{"formula": "Ga2AgLiS4", "sg": "#121", "xc": "WC", "calculated band-gap energy [eV]": 1.38}
{"formula": "ordered Rb0.75K0.25NaS", "sg": "#107", "xc": "HSE", "calculated band-gap energy [eV]": 3.40}
{"formula": "AuNa", "sg": "#225", "xc": "optPBE-vdW", "calculated band-gap energy [eV]": 1.21}
{"formula": "In6Au2AgNi3", "sg": "#148", "case": "(0001) biaxial strain, ε = +1.5%", "xc": "HSE", "calculated band-gap energy [eV]": 0.00}
{"formula": "MgAl2SnO6", "sg": "P-3m1", "xc": "DD-RSH-CAM+SOC", "calculated band-gap energy [eV]": 3.22}
{"formula": "NbOBr2", "sg": "#5", "xc": "rVV10", "calculated band-gap energy [eV]": 0.79}
{"formula": "HfPd2Cu", "sg": "P4/mmm", "xc": "TPSS", "calculated band-gap energy [eV]": 0.00}
{"formula": "SiC", "sg": "P3m1", "xc": "GFN1-xTB (tight binding)", "calculated band-gap energy [eV]": 2.23, "lab value": "SiC (phase not stated): band gap = 3.26 eV"}
{"formula": "Al6GaCuLa2", "sg": "#99", "xc": "HSE", "calculated band-gap energy [eV]": 0.00}
{"formula": "BiRhSe", "sg": "#198", "case": "keeping the RhSbSe lattice", "xc": "HSE", "calculated band-gap energy [eV]": 0.76}
{"formula": "AlScYN3", "sg": "#156", "case": "-1.6% [1-100] uniaxial strain", "xc": "HSE", "calculated band-gap energy [eV]": 1.32}
{"formula": "Ag3AsO4", "sg": "#161", "case": "keeping the Ag3PO4 lattice", "xc": "DFT-LDA", "calculated band-gap energy [eV]": 0.00, "lab value": "Ag3AsO4 (P-43n): optical gap = 1.55 eV (from a Tauc plot for direct transitions, at an unstated temperature, by diffuse reflectance, on a powder)"}
{"formula": "Au3PdTi2", "sg": "#99", "xc": "HSE", "calculated band-gap energy [eV]": 0.00}
{"formula": "Bi2CuAgS2Te2", "sg": "#5", "xc": "HISS", "calculated band-gap energy [eV]": 1.00}
{"formula": "TaLuS4", "sg": "#15", "xc": "B3LYP+SOC", "calculated band-gap energy [eV]": 1.78}
{"formula": "α-MoTe2", "case": "uniaxial [0001] strain of -1.5%, laterally clamped", "xc": "HSE", "calculated band-gap energy [eV]": 1.11, "lab value": "unstrained MoTe2 (P63/mmc): band gap = 1.0 eV (single crystal, resistivity versus temperature)"}